Simulation summary

formula	symmetry	system	theory	remark	result	expt.
monoclinic bismuth(III) telluride (Bi₂Te₃)	Cm, monoclinic	-	SevenNet-0+D3(BJ) (machine-learned potential)	-	volume 33.8 Å³/atom	Bi2Te3 (R-3m): volume = 33.87 Å³/atom (diffraction)
HfTa2NbN4	P3m1	-	PET-OMat-S (machine-learned potential)	-	formation energy -1.26 eV/atom	-
trigonal Sn₂AgAuCo	P3m1, trigonal	(112̄0) facet, thickness t = 6.5 Å	r2SCAN	doubtful: the cells may differ in a second way, such as a distortion that only some of them made, so their differences needn't come from the stated change	surface energy 0.67 J/m2	-
Zr3Nb4N7	Cm	neutral Zr vacancy (site 1 of 3), 42-atom cell, from the pure elements	PET-OMat-S (machine-learned potential)	-	formation energy 2.37 eV	-